According to LDA, 3C-SiC in F-43m has a V/N of 10.2 Å^3/atom. When SiC (F-43m) is measured, the volume is 10.35 Å³/atom (diffraction). At the LDA level, rock-salt SrSe shows a V/N of 28.9 Å^3/atom. When it is measured, the volume is 30.23 Å³/atom (diffraction). At the PET-OMat-S (machine-learned potential) level, BaS3 in P-421m shows a V/N of 25.8 Å^3/atom. Measurements on BaS3 (P21212) find a volume of 24.16 Å³/atom (diffraction). At the r2SCAN level, NiAs-type VP (remark: doubtful) shows an avg. Fermi velocity v$_F$ of 2.420 10⁵ m/s. At the PBEsol level, B1 NaF (biaxially strained by +1% in the (001) plane) shows a density of 2.738 g/cm^3, a mean nearest-neighbor separation of 2.313 angstrom, a shortest F–neighbor distance in the first coordination shell of 2.313 angstrom, a d$_{max}$ from F to its first coordination shell of 2.346 angstrom and a (001) out-of-plane strain of -0.416 %. In experiments on unstrained NaF (cubic, Fm-3m), the density is 2.79 g/cm³ (single crystal, 298 K). According to LDA, TaW$_2$ in #139 has a lowest q = 0 optical phonon frequency ν$_{opt}$ (minus sign if imaginary) of 163.0 cm-1. At the PBEsol level, BeZnSe2 in R3m (+1.5% biaxial strain in the (0001) plane) shows a bulk modulus B of 65 GPa. At the PET-OMAD-S (machine-learned potential) level, hexagonal La$_2$O$_3$ in #164 (pressure: 4 GPa) (remark: doubtful: it relaxed to a cell whose proportions differ from the given one's by over 8%) shows a C44 of 74.21 GPa, a Voigt-Reuss-Hill Poisson ratio ν$_{VRH}$ of 0.253, a polycrystalline longitudinal elastic wave velocity v$_l$ of 6.621 km/s, an isotropic aggregate V$_S$ of 3.805 km/s and a θ$_D$ from elastic constants of 507.0 K. In the lab, La2O3 (P-3m1) at ambient pressure shows a Debye temperature of 433 K. According to r2SCAN, nickeline (NiAs) in P63/mmc (+2% biaxial strain in the (11-20) plane, other dimensions held) has an average DOS within approximately ±0.2 eV of the Fermi level of 0.495 states/eV per atom, an avg. Fermi velocity v$_F$ of 6.233 10⁵ m/s, a direction-averaged ω$_p$ of 6.530 eV and a mean ρ$_0$ × λ over crystal directions of 8.539 10⁻¹⁶ Ω m². At the revPBE level, zinc-blende BP in F-43m (+3.38% shear strain between [110] and [001]) shows a conduction-band effective mass of 0.33 m_0. Measurements on unstrained BP (zincblende, F-43m) find an electron mass of 0.67 m_e (300 K). According to revPBE, W in Im-3m has an average DOS within approximately ±0.2 eV of the Fermi level of 0.443 states/eV per atom and an avg. Fermi velocity v$_F$ of 8.238 10⁵ m/s. At the GFN1-xTB (tight binding) level, Al$_3$P$_2$As in #119 shows a bulk modulus B of 69 GPa. According to r2SCAN+D3(BJ), LiZnP in #216 (-1.5% axial strain along [001] at fixed cross-section) has an E$_{strained}$ − E$_{unstrained}$ of 1.809 meV atom⁻¹ and an applied uniaxial stress (σ > 0 for tension) of -2.238 GPa. According to PET-OMAD-S (machine-learned potential), ordered Zn$_{0.25}$Cd$_{0.75}$Te in #215 has a bulk modulus B of 42 GPa. According to PET-OMat-S (machine-learned potential), HfZn$_3$ in #225 has a V/N of 16.3 Å^3/atom. According to r2SCAN, B2 RuAl in Pm-3m has a V/N of 13.3 Å^3/atom. As measured, RuAl (Pm-3m) has a volume of 13.39 Å³/atom (diffraction).